RuAgPt2 (#156) by DFT (PBE) -> cell volume per atom 15.7 Å3/atom
B4 zinc monoxide, pressure: 7.5 GPa by DFT (PBEsol) -> lowest optical phonon frequency at Γ (imaginary shown as negative) 81.96 cm⁻¹, average κ_L at 300 K 41.41 W/(m K), basal-plane (⊥ c) lattice thermal conductivity at T = 300 K 37.86 W/(m K), c-axis component of the lattice thermal conductivity tensor at 300 K 48.52 W/(m K), Tr(κ_L)/3 at 300 K with zero isotopic mass variance 46.48 W/(m K); vs measured: ZnO (P63mc) at ambient pressure: thermal conductivity 54 W/(m K) (single crystal, along c, 300 K); ZnO (hexagonal, P63mc) at ambient pressure: thermal conductivity 54 W/(m K) (300 K, mean over crystal axes); ZnO (wurtzite, P63mc) at ambient pressure: thermal conductivity 60 W/(m K) (in the basal plane)
potassium iododichloride (#166) by PET-OMat-S (machine-learned potential) -> single-crystal elastic constant C11 10.16 GPa, single-crystal elastic constant C12 13.01 GPa, single-crystal elastic constant C13 4.52 GPa, single-crystal elastic constant C33 2.71 GPa, single-crystal elastic constant C44 3.28 GPa
hafnium(IV) carbide (#225), with the lattice vectors of TaC by WC -> density of states within about 0.2 eV of the Fermi energy 0.137 states/eV per atom
TiMoN (#119) by PET-OMAD-S (machine-learned potential) (remark: without LO-TO splitting) -> highest-frequency Γ mode without LO–TO splitting 660 cm⁻¹
NiCuAl (#156) by EAM (force field) (remark: doubtful: it relaxed to a cell whose proportions differ from the given one's by over 8%) -> lowest optical phonon frequency at Γ (imaginary shown as negative) 83.74 cm⁻¹
yttrium hypocarbide (#166), +1.5% (0001) biaxial strain by DFT (PBE) -> density of states within about 0.2 eV of the Fermi energy 0.959 states/eV per atom, average band velocity magnitude at E_F 2.073 10⁵ m/s, strain energy per atom 5.755 meV per atom, half-trace of the in-plane stress tensor (compression negative) 2.604 GPa
Ti2Ga (#194) by PBE+SOC -> density of states within about 0.2 eV of the Fermi energy 1.148 states/eV per atom
KScO2 (R-3m) by DFT (PBEsol) -> crystal density 3.568 g/cm³, average nearest-neighbor distance ⟨d_NN⟩ 2.281 angstrom, a-axis lattice constant 3.206 angstrom, cell length c 18.20 angstrom, average of the 6 shortest interatomic distances from the K site 2.688 angstrom; vs measured: density 3.46 g/cm³ (α-NaFeO2 type, powder), a = 3.22, c = 18.3 Å (α-NaFeO2 type, powder)
wurtzite zinc monosulfide by LDA (VWN) (remark: doubtful: it includes the strain energy of another functional's geometry) -> total energy per atom referenced to the zinc-blende (B3) structure 2.61 meV per atom
ZrScN2 (#123), m/n superlattice, m = 1, n = 1 by DFT (PBEsol) -> crystal density 5.956 g/cm³, average nearest-neighbor distance ⟨d_NN⟩ 2.250 angstrom, a-axis lattice constant 3.189 angstrom, cell length c 4.500 angstrom, mean Zr–neighbor distance (6 nearest neighbors) 2.254 angstrom, mean Sc–neighbor distance (6 nearest neighbors) 2.254 angstrom
PbSb2O6-type SrSb2O6 (P-31m) by HSE06@PBE -> theoretical VBM–CBM gap 4.70 eV; vs measured: band gap 5.0 eV (powder, optical)
TaNbC2 (#164) by MACE-MPA-0 (machine-learned potential) -> G_Hill 148.4 GPa, E_VRH 386.5 GPa, single-crystal elastic constant C11 490.4 GPa, single-crystal elastic constant C12 198.1 GPa, single-crystal elastic constant C13 241.4 GPa, single-crystal elastic constant C33 622.8 GPa
BeHgZnTe3 (#156) by GW (G₀W₀@PBE) -> theoretical VBM–CBM gap 1.20 eV
antifluorite dilithium oxide by WC -> lowest optical phonon frequency at Γ (imaginary shown as negative) 426.1 cm⁻¹
SiSn (#186), +0.75% (0001) biaxial strain by DFT-LDA -> cell volume per atom 26.2 Å3/atom